DFT results

Q: What does HSE06 hybrid DFT give for LaPt2Al2 [I4/mmm]?
A: The calculated VBM–CBM gap is 0.00 eV.

Task: estimate the HSE06 hybrid DFT result for orthorhombic ordered Sr0.5Ca0.5IrFeGe2 [C222].
Answer: calculated VBM–CBM gap 0.00 eV

Q: What does HISS give for NiAs-type ScTe [P6_3/mmc] (uniaxially strained by -2% along [1-100])?
A: The calculated VBM–CBM gap is 0.00 eV.

Q: What does SCAN give for C40 CrSi2 [P6_222] ((0001) biaxial strain, ε = -1%)?
A: The calculated VBM–CBM gap is 0.66 eV.
Experiment gives unstrained CrSi2 (P6222) a band gap of 0.3 eV (approximate value).

Q: What does SCAN give for orthorhombic Ag2HgSnS2Se2 [Fmm2] (+2.4% biaxial strain parallel to (001), zero out-of-plane strain)?
A: The calculated VBM–CBM gap is 0.00 eV.

Q: What does rev-vdW-DF2 give for orthorhombic Sr2Pt2Cd [Immm]?
A: The calculated VBM–CBM gap is 0.00 eV.

Task: estimate the DFT (PBEsol) result for tetragonal Nb3Mo2 [I4/mmm].
Answer: calculated VBM–CBM gap 0.00 eV

Task: estimate the HSE06 hybrid DFT result for rhombohedral Pb3SnSe4 [R-3m].
Answer: calculated VBM–CBM gap 0.47 eV

Q: What does SCAN+rVV10 give for triclinic In2AlPSb2 [P1]?
A: The calculated VBM–CBM gap is 0.52 eV.

Task: estimate the HSE06 hybrid DFT result for orthorhombic ordered BaHf0.5Zr0.5Au2Ga2 [Imm2].
Answer: calculated VBM–CBM gap 0.00 eV

Task: estimate the HISS result for cubic LiCu3TiTe4 [P-43m].
Answer: calculated VBM–CBM gap 2.03 eV
In the lab, LiCu3TiTe4 (P-43m) shows a band gap of 1.34 eV (powder, diffuse reflectance).

Q: What does r²SCAN+D3(BJ) give for trigonal AlAsSiSe [P3m1]?
A: The calculated VBM–CBM gap is 1.16 eV.

Task: estimate the HISS result for CuAl3P2Te2 [P-4m2].
Answer: calculated VBM–CBM gap 1.60 eV

Task: estimate the HSEsol result for AlB2-type TiB2 [P6/mmm] (+1.2% biaxial strain in the (10-10) plane).
Answer: calculated VBM–CBM gap 0.00 eV
Experiment gives unstrained TiB2 (P6/mmm) a band gap of 0 eV (a metal, no gap).

Task: estimate the r2SCAN meta-GGA result for AuCd-type MoPt.
Answer: calculated VBM–CBM gap 0.00 eV

Task: estimate the HSE06 hybrid DFT result for triclinic In2BiSb3Te2 [P1].
Answer: calculated VBM–CBM gap 0.00 eV

Q: What does r2SCAN meta-GGA give for cubic YHfInGa [F-43m]?
A: The calculated VBM–CBM gap is 0.00 eV.

Task: estimate the HSE06 hybrid DFT result for cubic PdAu2In [Fm-3m].
Answer: calculated VBM–CBM gap 0.00 eV

Q: What does HSE06 hybrid DFT give for orthorhombic Mg5ScPd3Zn3 [Imm2]?
A: The calculated VBM–CBM gap is 0.00 eV.

Q: What does HSE06 hybrid DFT give for trigonal Ga3BN2P2 [P3m1]?
A: The calculated VBM–CBM gap is 0.00 eV.

Q: What does DFT-LDA give for zircon-type BiVO4 ((001) biaxial strain, ε = +1.5%)?
A: The calculated VBM–CBM gap is 2.44 eV.

Task: estimate the DFT-LDA result for orthorhombic NbW [Cmme].
Answer: calculated VBM–CBM gap 0.00 eV

Task: estimate the DFT-LDA result for monoclinic TiMoGeSi3 [C2].
Answer: calculated VBM–CBM gap 0.00 eV

Q: What does DFT-LDA give for orthorhombic TaPt [Cmcm] (+3% biaxial strain parallel to (010), zero out-of-plane strain)?
A: The calculated VBM–CBM gap is 0.00 eV.
When unstrained TaPt (phase not stated) is measured, the band gap is 0 eV (a metal, no gap).